crystal	symmetry	system	theory	result	measured
WMoS4	P-3m1	+1.5% biaxial strain in the (0001) plane	PBE+D3(BJ)	computed Eg^dir 1.362 eV	unstrained WMoS4 (alloy, P63/mmc): smallest direct gap 1.92 eV (80 K, reflectance)
Ag2ClBr	R-3m	+3% biaxial strain in the (0001) plane	PBE	perpendicular strain ε⊥ along the (0001) normal -4.358 %	-